Calculated properties

Formula; Space group; Case; Theory; Remark; Calculated band gap [eV]; measured
Cu2Ag; P63/mmc; -; r2SCAN; -; 0.00; -
Sc3PtNi2; P4/mmm; -; r2SCAN; -; 0.00; -
Hf2MnSe3S3; Cm; -; rVV10; -; 0.16; -
Hf2Ni4ZnGa; P-3m1; -0.8% uniaxial strain along [1-100]; PBEsol; -; 0.00; -
Co4PtFe; Pmm2; -; HSE06; -; 0.00; -
cubic vacancy-ordered double perovskite rubidium hexaiodotellurate(IV); -; -; SCAN; -; 1.44; Rb2TeI6 (P4/mnc): optical gap = 1.46 eV (300 K, diffuse reflectance)
SrIrNi; Imma; +1.6% uniaxial strain along [100]; HSE06; -; 0.00; -
Ti3NbAl2N2; P3m1; -; MS1; -; 0.00; -
ZrNb2Ti3Ge2Si; Amm2; -; PBEsol; -; 0.00; -
ZrCr2MnO8; Cm; on the lattice of TiCr2MnO8; HSE06; -; 1.60; -
MgCr2Cl6; C2/m; -; r2SCAN+rVV10; -; 0.46; -
HgGa4As4S; R3m; +2.4% biaxial strain in the (10-10) plane, other dimensions held; r2SCAN; -; 0.25; -
La6Bi3PS2; C2/m; -; r2SCAN; -; 0.00; -
TeS; P63/mmc; -; HSE06; -; 0.00; -
Sr3Ti2O7; I4/mmm; on the lattice of Sr3Ge2O7; HSE06; -; 3.55; unstrained Sr3Ti2O7 (I4/mmm): optical gap = 3.22 eV (taken as an indirect gap, at an unstated temperature, by photocurrent spectroscopy)
beta-oxygen (O); -; -; r2SCAN+D3(BJ); -; 2.34; -
Sc2LiGa2; P4/mbm; -; HSE06; -; 0.00; -
PbHg2S2Se; C2; on the lattice of CdHg2S2Se; r2SCAN; -; 0.95; -
ordered Hf0.5Ti0.5GeO4; Imm2; -0.75% biaxial strain in the (001) plane; HSE12s; -; 3.87; -
Co5In2Ni; R3m; -; PBEsol+DMFT; -; 0.00; -
RuVCoGa; F-43m; -; HSE06; -; 0.00; -
Ba5AuZn4; P4/mmm; +1.5% uniaxial strain along [100]; HSE06; -; 0.00; -
CaMg; Pm-3m; -; HSE06; -; 0.00; -
Cm3CdO4; R-3m; -; LDA (VWN); doubtful; 0.00; -
Pt2Cu2Ga; R-3m; -; r2SCAN; -; 0.00; -
C18H12N2S2; P-1; at 4 GPa; SCC-DFTB+LJ (tight binding); doubtful: the gap is so narrow that the bands may be crossed or inverted; 0.11; -
CaCuO2; P21/m; -; HSE06; -; 0.00; CaCuO2 (P4/mmm): band gap = 1.5 eV
InGa4AlN6; P3; -; LDA; -; 1.91; -
Mg4ZnSeTe4; Cm; -; r2SCAN+D4; -; 2.58; -
PSe2; R-3m; -; HSE12s; -; 0.00; -
TiZnAl; P63/mmc; -1% uniaxial strain along [1-100]; BLYP; -; 0.00; -
Lu2C2N4O; C2/c; on the lattice of La2C2N4O; HSE06; -; 4.43; -